| formula | space group | system | method | calculated VBM–CBM gap [eV] | observed |
|---|---|---|---|---|---|
| WMoS$_2$Se$_2$ | Pm | - | HSE06@PBE | 1.4 | WMoS2Se2 (alloy, P63/mmc): optical gap = 1.74 eV (nanostructure, UV-Vis absorbance) |
| Pb$_3$GeSn$_2$ | P3m1 | - | WC | 0.0 | - |
| anosovite-type Ta$_3$N$_5$ (010) surface | - | film thickness 10.2 Å | WC | 1.3 | - |
| CsK | Pm$\bar{3}$m | - | DFT (PBEsol) | 0.0 | - |
| trigonal Te (0001) surface | P3$_1$21 | film thickness 11.9 Å | HSEsol | 0.3 | bulk Te (P3121): band gap = 0.33 eV |
| 3R-GaSe | - | sheet, 2-layer-thick film | PBE0@PBE | 2.8 | GaSe (R3m): band gap = 3.5 eV (film, doped, 1 layer, 77 K, Scanning tunnelling spectroscopy) |
| MoSeTe | R3m | - | HSE06@PBE | 0.9 | - |
| Ge3N4 | - | (0001) film, about 8 Å thick, with As for the outermost N | DFT (PBE) | 0.9 | - |
| beta-GaS | P63/mmc | sheet, 3 layers | PBE0@PBE | 3.2 | GaS (hexagonal layered, P63/mmc): optical gap = 3.02 eV (few layers, film, 2 layers, UV-visible absorption spectroscopy) |
| hexagonal CdTe (10$\bar{1}$0) surface | - | film thickness 8.1 Å | HSE06@PBE | 2.0 | CdTe (P63mc): band gap = 1.47 eV (film, UV-Vis absorption) |
| BiSbSeTe$_2$ | P2/m | sheet, 2-layer-thick film | HSE03 | 0.7 | - |
| Ga3AsN2 | Cmc21 | (110) surface, 10.3 Å film | HSE03 | 1.9 | - |
| beta-SnTe (001) surface | - | film thickness 6.3 Å | revPBE | 0.6 | bulk SnTe (rock salt, Fm-3m): band gap = 0.18 eV |
| BSb | F$\bar{4}$3m | - | hybrid DFT (HSE06) | 1.3 | - |
| ScTaRu$_2$ | Fm$\bar{3}$m | - | DFT (LDA) | 0.0 | - |
| gamma-MoNi$_3$ (100) surface | - | film thickness 4.2 Å | WC | 0.0 | - |